Computed values

- silver nickelate, (001) slab, thickness ≈ 7 Å, indices referred to the ordered cell, Cu substituted for the outermost Ag: r2SCAN density of states within about 0.2 eV of the Fermi level 0.341 states/eV per atom, spin polarisation near the Fermi level 68.72 %, largest spin moment on one atom 1.101 μB
- La$_2$PdAs (space group Cmcm): HSE06 density of states within about 0.2 eV of the Fermi level 0.556 states/eV per atom
- SrTiNiAs2 (space group I-4m2): MACE-MPA-0 (machine-learned potential) shear modulus (Hill average) 28.93 GPa, Young's modulus (Hill average) 76.05 GPa, elastic constant C11 126.0 GPa, elastic constant C12 46.32 GPa, elastic constant C13 45.68 GPa, elastic constant C33 93.29 GPa
- CsPb$_2$F$_5$ (100) (space group I4/mmm), 9.4 Å thick layer: HSE06 (remark: doubtful: the cells may differ in a second way, such as a distortion that only some of them made, so their differences needn't come from the stated change) ionization energy 6.4 eV
- Mg2AgInS4 (space group Cm), (010) surface, 6.1 Å film: PBEsol electron affinity 4.3 eV
- Ga$_3$Al$_3$P$_4$As$_2$ (space group Cm), point defect V$_{Ga}^{0}$ (site 3 of 3), 36-atom host supercell: r2SCAN+D3(BJ)-ATM (remark: doubtful: the moment doesn't fit the electron count, so bands are partly filled on this k-mesh) net spin moment of the cell 1.222 μB, largest spin moment on one atom 0.361 μB
- PdNi$_2$Sn$_4$ (110) (space group C2/m), 3.9 Å thick layer: r2SCAN+rVV10 (remark: doubtful: it includes the strain energy of another functional's geometry) surface energy 1.3 J/m²
- lanthanum yttrium oxide (space group P-6m2): r2SCAN volume 21 Å³ per atom
- MgCd$_3$Se$_2$Te$_2$ (space group P3m1), point defect As$_{Se}$ (site 1 of 4), 1/12 substitution: HSE06 substitution energy 2.3 eV
- Mg$_2$Cd$_3$S$_4$Te (space group I-4m2), point defect Au$_{Cd}$ (next to 4 S), 1/15 substitution: PBEsol substitution energy 2.3 eV
- TiTaGe (space group I4/mmm), point defect Zr$_{Ta}$, 1/10 substitution: MACE-MPA-0 (machine-learned potential) substitution energy -0.1 eV
- Zr$_2$Pt$_2$GaBi (110) (space group I-42d), 11.2 Å thick layer: MS0 (remark: doubtful: it includes the strain energy of another functional's geometry) surface energy 1.7 J/m²
- Mg$_4$Pd$_5$Au$_4$ (space group P-1), point defect Fe$_{Pd}$ (next to 3 Au, 5 Mg and 4 Pd), 1/10 substitution: PBEsol density of states within about 0.4 eV of the Fermi level 0.433 states/eV per atom, spin polarisation near the Fermi level -22.86 %, net spin moment of the cell 3.211 μB, largest spin moment on one atom 3.049 μB
- ordered Ga$_{0.5}$Al$_{0.5}$Sb (100) (space group Pca2$_1$), 15.0 Å thick layer: rev-vdW-DF2 electron affinity 4.5 eV
- TaFe$_2$Pb$_3$O$_9$ (space group P-3m1), point defect V$_{O}^{0}$ (next to 2 Fe), 30-atom host supercell: r2SCAN density of states within about 0.4 eV of the Fermi level 0.058 states/eV per atom, spin polarisation near the Fermi level -38.03 %, net spin moment of the cell 20 μB, largest spin moment on one atom 4.055 μB
- wolframite-type nickel molybdate, point defect Te$_{Mo}$, 1/4 substitution: r2SCAN (remark: not the ground state) calculated widest gap near the Fermi level 1.313 eV, calculated gap between filled and empty levels 1.313 eV; vs observed: undoped NiMoO4 (P2/c): band gap 1.7 eV (polycrystal, 295 K, optical reflectance edge)
- Sc$_4$TiAs$_5$ (space group I4/m): PBEsol lowest optical phonon at the zone centre (negative if imaginary) 108.4 cm⁻¹
- La$_4$O (space group R-3m): PBEsol lattice constant a 7.202 Å, lattice constant c 8.845 Å
- Pd$_6$SnTe$_2$ (10-10) (space group P-62m), 6.4 Å thick layer: HSE06 (remark: doubtful: it includes the strain energy of another functional's geometry) surface energy 0.7 J/m²
- Li$_9$Mg$_2$CoO$_3$ (space group P-3m1): PBEsol (remark: doubtful: the run may have ended in a false, metastable or unconverged electronic or spin state) density of states within about 0.4 eV of the Fermi level 0.526 states/eV per atom, spin polarisation near the Fermi level -56.40 %, energy of mixing from Li3MgO and Li3CoO in the Pm-3m structure -18.35 meV/atom
- La$_6$Al$_7$ (10-11) (space group R-3m), 5.0 Å thick layer: PBEsol surface energy 1.1 J/m²
- Ba3Cu2O5 (space group Immm), (010) surface, 8.1 Å film: r2SCAN surface energy 0.7 J/m²
- W$_2$Mo$_3$S$_6$Se$_4$ (space group Cm): rVV10 bulk modulus 54 GPa
- Ba$_2$Pt$_6$AlP (space group R-3m), point defect Ba$_{i}^{0}$, 30-atom host supercell: HSE06 density of states within about 0.4 eV of the Fermi level 0.242 states/eV per atom
- Nb$_4$Mo$_3$Rh (space group Pmmm), point defect Mn$_{Mo}$ (14-fold site), 1/12 substitution: HSE06 density of states within about 0.4 eV of the Fermi level 0.452 states/eV per atom
- Sc2RhGeSi (space group C2/m): r2SCAN lattice constant a 10.12 Å, lattice constant b 4.047 Å, lattice constant c 9.619 Å
- rubidium calcium chloride (101) (space group P4/mbm), 8.7 Å thick layer: PBEsol ionization energy 7.1 eV
- Mg$_3$HgTe$_2$Se$_2$ (space group Cmm2): r2SCAN elastic Debye temperature 191.7 K
- FrYO$_2$ (space group P6$_3$/mmc): PBEsol elastic Debye temperature 293.9 K
- FeCo$_4$Ge (110) (space group C2/m), 12.6 Å thick layer: PBEsol density of states within about 0.2 eV of the Fermi level 1.100 states/eV per atom, spin polarisation near the Fermi level -56.07 %, largest spin moment on one atom 2.398 μB
- AgFe$_2$GaTe$_4$ (space group I-42m), point defect Cu$_{Fe}$, 1/8 substitution: HSE06 calculated widest gap near the Fermi level 1.428 eV, calculated gap between filled and empty levels 0.000 eV, largest spin moment on one atom 3.479 μB
- Nb$_2$Se (100) (space group C2/m), 6.9 Å thick layer: r2SCAN surface energy 1.0 J/m²